{"formula": "ordered PdGe0.25Si0.75", "sg": "Pm", "case": "-1% uniaxial deformation along [100]", "xc": "MACE-MPA-0 (machine-learned potential)", "mean atomic volume [Å³/atom]": 15}
{"formula": "Li2ZrTeO6", "sg": "R3", "xc": "PET-OMat-S+D3(BJ) (machine-learned potential)", "mean atomic volume [Å³/atom]": 11, "observed": "volume = 10.70 Å³/atom (diffraction)"}
{"formula": "Bi", "sg": "Im-3m", "xc": "revPBE", "mean atomic volume [Å³/atom]": 32, "observed": "Bi (R-3m): volume = 35.07 Å³/atom (78 K, diffraction)"}
{"formula": "La2YAl3O9", "sg": "Cmmm", "case": "at 3 GPa", "xc": "DFT (PBEsol)", "mean atomic volume [Å³/atom]": 10}
{"formula": "ZrHf4CN4", "sg": "R3m", "case": "biaxially strained by -1% in the (0001) plane", "xc": "PET-MAD-S 1.6 (machine-learned potential)", "mean atomic volume [Å³/atom]": 12}
{"formula": "InTe", "sg": "R3m", "xc": "MACE-MPA-0+D3(BJ) (machine-learned potential)", "mean atomic volume [Å³/atom]": 35, "observed": "InTe (Fm-3m): volume = 29.22 Å³/atom (diffraction)"}
{"formula": "PbRb2Cl6", "sg": "Fm-3m", "xc": "r2SCAN meta-GGA", "mean atomic volume [Å³/atom]": 30, "observed": "volume = 29.63 Å³/atom (diffraction)"}
{"formula": "Cd2HgSTe2", "sg": "Imm2", "case": "-0.8% uniaxial strain along [001]", "xc": "DFT-LDA", "mean atomic volume [Å³/atom]": 30}
{"formula": "Zn2CdMgS4", "sg": "P3m1", "xc": "MACE-MPA-0 (machine-learned potential)", "mean atomic volume [Å³/atom]": 22}
{"formula": "Ga4P2AsSb", "sg": "R3m", "xc": "DFT (PBE)", "mean atomic volume [Å³/atom]": 24}
{"formula": "Sr3GeSe", "sg": "P3m1", "xc": "DFT (PBEsol)", "mean atomic volume [Å³/atom]": 34}
{"formula": "TlLuSe2", "sg": "R-3m", "xc": "PET-OMat-S (machine-learned potential)", "mean atomic volume [Å³/atom]": 28}
{"formula": "FeCO3", "sg": "R-3c", "case": "at 5 GPa", "xc": "DFT-LDA", "mean atomic volume [Å³/atom]": 9, "observed": "FeCO3 (R-3c) at ambient pressure: volume = 9.77 Å³/atom (diffraction)"}
{"formula": "ordered Ga0.5Al0.5Sb", "sg": "R3m", "xc": "r2SCAN meta-GGA", "mean atomic volume [Å³/atom]": 29}
{"formula": "CrNbWN3", "sg": "R32", "xc": "DFT-LDA", "remark": "doubtful", "mean atomic volume [Å³/atom]": 9}
{"formula": "AlGaO3", "sg": "R3", "xc": "MACE-MPA-0 (machine-learned potential)", "mean atomic volume [Å³/atom]": 9}
{"formula": "WNb", "sg": "P4/mmm", "xc": "DFT (PBE)", "mean atomic volume [Å³/atom]": 17}
{"formula": "PbTiO2S", "sg": "P4mm", "case": "at 20 GPa", "xc": "PET-MAD-S 1.6 (machine-learned potential)", "mean atomic volume [Å³/atom]": 14}
{"formula": "tetragonal perovskite NbKO3", "case": "biaxially strained by -1.6% in the (001) plane", "xc": "PET-OMat-S (machine-learned potential)", "mean atomic volume [Å³/atom]": 14, "observed": "unstrained NbKO3 (P4mm): volume = 12.98 Å³/atom (diffraction)"}
{"formula": "Al3ScO6", "sg": "R3", "case": "+1.2% uniaxial deformation along [0001]", "xc": "r2SCAN meta-GGA", "mean atomic volume [Å³/atom]": 9}
{"formula": "Sn5C3", "sg": "Cm", "xc": "optB88-vdW", "mean atomic volume [Å³/atom]": 22}
{"formula": "Ni2TiCoGe4", "sg": "Pm", "case": "biaxially strained by +1% in the (100) plane", "xc": "PET-OMAD-S (machine-learned potential)", "mean atomic volume [Å³/atom]": 14}
{"formula": "TiZr2N3", "sg": "Immm", "xc": "DFT (PBE)", "mean atomic volume [Å³/atom]": 11}
{"formula": "ZrGe", "sg": "Fm-3m", "xc": "DFT (PBEsol)", "remark": "doubtful", "mean atomic volume [Å³/atom]": 20}
{"formula": "YGaAl2O6", "sg": "R3", "case": "R3 order with 100% unlike pairs", "xc": "DFT (PBE)", "mean atomic volume [Å³/atom]": 10}
{"formula": "IrMn3", "sg": "P6_3/mmc", "case": "+3% uniaxial deformation along [1-100]", "xc": "DFT (PBE)", "mean atomic volume [Å³/atom]": 12}
{"formula": "SnHfCs4I12", "sg": "R-3m", "xc": "MACE-MPA-0 (machine-learned potential)", "mean atomic volume [Å³/atom]": 49}
{"formula": "cubic Cr2NiO4", "xc": "r2SCAN meta-GGA", "mean atomic volume [Å³/atom]": 10, "observed": "volume = 10.24 Å³/atom (302 K, diffraction)"}
{"formula": "SrAgSBr", "sg": "P4/nmm", "xc": "DFT (PBEsol)", "mean atomic volume [Å³/atom]": 25}
{"formula": "AlGa3N2As2", "sg": "Cmm2", "xc": "DFT (PBEsol)", "mean atomic volume [Å³/atom]": 16}
{"formula": "Ti2Si3C5", "sg": "P3m1", "case": "under 10 GPa pressure", "xc": "DFT (PBEsol)", "mean atomic volume [Å³/atom]": 11}
{"formula": "Au7Pd", "sg": "Cmmm", "case": "-2% uniaxial deformation along [100]", "xc": "EAM (force field)", "mean atomic volume [Å³/atom]": 17}